Calculated properties

* SiSe in Pmna: hybrid DFT (HSE06) electron Fermi-surface complexity factor calculated with the HSE06 hybrid functional 3, me* (HSE06, lightest direction) 0.23 m0, largest principal electron effective mass (HSE06) 18.81 m0, minimum vertical separation between the two lowest conduction bands near the CBM (HSE06) 0.75 eV, assured n-type complexity factor calculated with the HSE06 hybrid functional 3, assured m*_DOS,e (HSE06) 0.84 m0
* Y5SiS4 in I4/m: Meep, on r²SCAN wire-grid polarizer extinction ratio at 248 nm 22.3 dB, transmittance of the wire-grid polariser at a wavelength of 248 nm 50 %
* cubic perovskite BaRuO3 in Pm-3m: DFT (r2SCAN) volume per atom 13 Å3/atom [observed: BaRuO3 (R-3m): volume 13.78 Å³/atom (diffraction)]
* MgMnTe2 in P-4m2: DFT (r2SCAN) frequency of the lowest Γ-point optical mode 54 cm⁻¹
* KZn4Sb3O12 in R3, (3-1-21) surface: DFT (r2SCAN) surface energy γ 1.2 J/m2
* Sc3Te3Se in I4132: DFT (r2SCAN) volume per atom 27 Å3/atom
* CsPd2O3 in R-3m: DFT (r2SCAN) max. principal κL (300 K, BTE, r2SCAN) 8.65 W/m-K
* CrB-type TaB: DFT (r2SCAN) E_f -0.9 eV per atom
* (10-10)-oriented KSnAs surface in P63mc: DFT (r2SCAN) surface energy γ 0.5 J/m2
* La2Ni3ZnSi4 in P-4m2: DFT (r2SCAN) E_f -0.7 eV per atom
* Th3Cd2C in P4132: DFT (r2SCAN) E_f -0.2 eV per atom
* TiGe2O6 in P42/mnm: hybrid DFT (HSE06) volume per atom 10 Å3/atom
* Li3CaGa2 in Cmcm: DFT (r2SCAN) density 2.83 g cm⁻³, energy above the convex hull of competing phases 21 meV per atom, E_coh 2.41 eV per atom, DOS at EF 0.42 per eV per atom
* Y4BS3 in Cmmm: DFT-PBEsol shear modulus of elasticity 63 GPa, modulus of elasticity in tension 155 GPa
* Na3Cu2FeO6 in C2/m: r²SCAN+U energy above the convex hull of competing phases 31 meV per atom
* MgZn3Se4 in P-43m, temperature: 300, mass of: Mg, mass: 65.4: Boltzmann equation in r²SCAN, with Mg's mass set to 65.4 share of κ_lat due to interband phonon tunnelling at 300 K (r2SCAN, Boltzmann equation, mass substitution on one element) 2.03 %, r2SCAN BTE 4ph share of heat-carrying phonon scattering at T = 300 K with mass substitution on one element 14.8 %, mean free path Λ50 at which the normalized cumulative κ_lat reaches 0.5 (r²SCAN BTE, one element's mass modified, T = 300 K) 103.9 nm, lattice thermal conductivity along the a axis at 300 K from the Boltzmann transport equation in r2SCAN with the atomic mass of one element changed 13.56 W/m-K, b-direction κph at 300 K from the Peierls–Boltzmann equation at the r²SCAN level, with one element assigned a different atomic mass 13.56 W/m-K, r²SCAN Boltzmann transport lattice thermal conductivity κ_lat along c at 300 K with an artificial mass for one element 13.56 W/m-K